Computed values

When orthorhombic HfTiW2Mo2 (Imm2) is calculated with PET-MAD-S 1.6 (machine-learned potential), the shear modulus (Hill average) is 77.87 GPa, the Young's modulus (Hill average) is 203.7 GPa, the Poisson's ratio (Hill average) is 0.308, the longitudinal speed of sound in a polycrystal is 4.749 km/s, the transverse speed of sound in a polycrystal is 2.503 km/s and the elastic Debye temperature is 320.9 K.
We ran PBE+D3(BJ) on rhombohedral Sb2Se3 and found that its bulk modulus is 41 GPa. Experiment gives Sb2Se3 (Pnma) a bulk modulus of 30 GPa (powder, pressure-volume equation of state).
We ran r2SCAN on tetragonal Ba2SnZrO6 (P4/mmm) and found that its volume is 14.5 Å³/atom.
We ran GFN1-xTB (tight binding) on monoclinic GeSi3 (C2/m) (P = 4 GPa) (remark: without LO-TO splitting) and found that its highest zone-center phonon frequency is 479 cm-1. In experiments on Si0.75Ge0.25 (diamond-type random alloy, Fd-3m), the highest zone-centre phonon is 502 cm⁻¹ (film, 300 K, Raman scattering).
When orthorhombic Mn3Co3Ga2N2 (Pmmm) ((100)-plane biaxial strain: -2%) is calculated with PBEsol, the lattice constant a is 3.744 Å, the lattice constant b is 3.639 Å, the lattice constant c is 7.256 Å, the density is 8.552 g/cm³, the mean distance to the nearest neighbour is 1.973 Å and the shortest distance from Co to its first shell of neighbours is 1.800 Å.
We ran PBE on orthorhombic GeWO5 (Pmma) and found that its density is 7.168 g/cm³, its mean distance to the nearest neighbour is 1.898 Å, its lattice constant a is 6.765 Å, its lattice constant b is 3.731 Å, its lattice constant c is 6.177 Å and its mean distance from the Ge site to its 6 nearest neighbours is 1.912 Å.
When hexagonal Li4EuLu3Sn4 (P6_3mc) is calculated with PBE+U, the lattice constant a is 9.442 Å and the lattice constant c is 7.244 Å.
We ran PBE on orthorhombic Sr2MnGe3 (Pnnm) and found that its largest spin moment on one atom is 3.710 μB.
When monoclinic GaNbO4 (P2_1/c) is calculated with LAK (remark: doubtful: it includes the strain energy of another functional's geometry), the formation energy is -2.37 eV/atom.
We ran r2SCAN on monoclinic Sn6S5Se (P2/m) and found that its density is 5.272 g/cm³, its mean distance to the nearest neighbour is 2.909 Å, its lattice constant a is 7.153 Å, its lattice constant b is 4.139 Å, its lattice constant c is 10.12 Å and its β of the conventional cell is 90.08 °.
When orthorhombic TiW (Pmmn) is calculated with EAM (force field) (remark: doubtful: it relaxed to a cell whose proportions differ from the given one's by over 8%), the volume is 17.6 Å³/atom.
When a two-dimensional (2D) nanosheet of TiBr3 (in-plane strain: +1.5%, biaxial) is calculated with LDA, the largest spin moment on one atom is 0.841 μB, the energy relative to the unstrained cell is 2.193 meV/atom and the mean in-plane stress, positive in tension is 0.611 N/m.
We ran PBE0 on monoclinic CsRbGe2Br6 (Pm) (keeping the CsRbGe2I6 lattice) and found that its computed smallest direct gap is 4.957 eV.
We ran PBE+D3(BJ) on a two-dimensional (2D) nanosheet of In5GaSe6 (in-plane strain: +1.5%, biaxial) and found that its hole mass (harmonic mean over directions) is 4.410 m_e, its energy relative to the unstrained cell is 3.412 meV/atom and its mean in-plane stress, positive in tension is 0.982 N/m.
We ran PBEsol on ZrGeO4 (P4/nbm) and found that its bulk modulus is 236 GPa. In the lab, ZrGeO4 (I41/a) shows a bulk modulus of 238 GPa (high-pressure angle-dispersive powder X-ray diffraction).
When TiMo2Ni9 (R3m) is calculated with PET-OMat-S (machine-learned potential), the lowest optical phonon at the zone centre (negative if imaginary) is 110.7 cm⁻¹.
We ran PBEsol on ZrSi5N8 (I-4) and found that its mean electron effective mass is 1.02 m_e.
We ran PBEsol on orthorhombic AgAuSn8 (C222) and found that its density is 8.355 g/cm³, its mean distance to the nearest neighbour is 2.861 Å, its lattice constant a is 6.508 Å, its lattice constant b is 11.68 Å, its lattice constant c is 6.561 Å and its mean distance from the Ag site to its 8 nearest neighbours is 2.881 Å.
We ran PET-OMAD-S (machine-learned potential) on rhombohedral CaAg4Cd2Sn (R-3m) and found that its formation energy is -0.12 eV/atom.
When rhombohedral InGaZnO4 (R3m) ((0001)-plane biaxial strain: +1.5%) is calculated with PBE+D3(BJ), the volume is 12.3 Å³/atom.
We ran MACE-MPA-0 (machine-learned potential) on orthorhombic Fe9AuSn2 (Cmmm) and found that its shear modulus (Hill average) is 60.06 GPa and its Young's modulus (Hill average) is 158.7 GPa.
We ran PBE on tetragonal Y4Pd4AlBi (P4/m) (-3% uniaxial strain parallel to [100]) (remark: doubtful) and found that its energy relative to the unstrained cell is 5.289 meV/atom.
When SnSi4 (Cm) is calculated with HSE06@PBE, the computed smallest direct gap is 1.048 eV.
When 2H-NbS2 (P = 4 GPa) is calculated with PBE+D3(BJ), the lattice constant a is 3.263 Å, the lattice constant c is 11.43 Å, the density is 4.947 g/cm³, the mean distance to the nearest neighbour is 2.448 Å, the shortest distance from S to its first shell of neighbours is 2.448 Å and the longest distance from S to its first shell of neighbours is 2.448 Å. Experiment gives NbS2 (hexagonal, P63/mmc) at ambient pressure a density of 4.41 g/cm³. Experiment gives NbS2 (hexagonal, two-layer, P63/mmc) at ambient pressure a = 3.31, c = 11.89 Å.
When h-BN (P6_3/mmc) ((0001)-plane biaxial strain: -3%) is calculated with LDA, the volume is 8.2 Å³/atom. Measurements on unstrained BN (P63/mmc) find a volume of 9.04 Å³/atom (diffraction).
We ran PBE on orthorhombic Mn5Rh6CoC3 (Pmma) and found that its net magnetic moment is 0.00 μB/atom.
We ran PBE+D3(BJ) on Cs2AuSbCl6 (P4/mmm) (remark: doubtful: it includes the strain energy of another functional's geometry) and found that its formation energy is -1.27 eV/atom.
When monoclinic Ag2AsO3F (C2/c) (-1.5% uniaxial strain parallel to [100]) is calculated with SevenNet-0 (machine-learned potential), the energy relative to the unstrained cell is 0.266 meV/atom and the uniaxial stress, positive in tension is -0.346 GPa.
We ran PBEsol on W2MoS6O3 (Cmmm) (at 3 GPa) and found that its longest distance from O to its first shell of neighbours is 1.874 Å and its change in volume is -2.924 %.
We ran PBEsol on monoclinic CsRbGe2Cl6 (Pm) (+1.6% uniaxial strain parallel to [100]) and found that its mean electron effective mass is 1.25 m_e.
When orthorhombic AuAg2In3 (Amm2) (-2% uniaxial strain parallel to [100]) is calculated with PBE, the density of states within about 0.2 eV of the Fermi level is 0.288 states/eV per atom.
When cubic CsI (Fm-3m) ((111)-plane biaxial strain: +1%) is calculated with PBE, the volume is 61.3 Å³/atom. Experimentally, unstrained CsI (Pm-3m) has a volume of 47.62 Å³/atom (diffraction).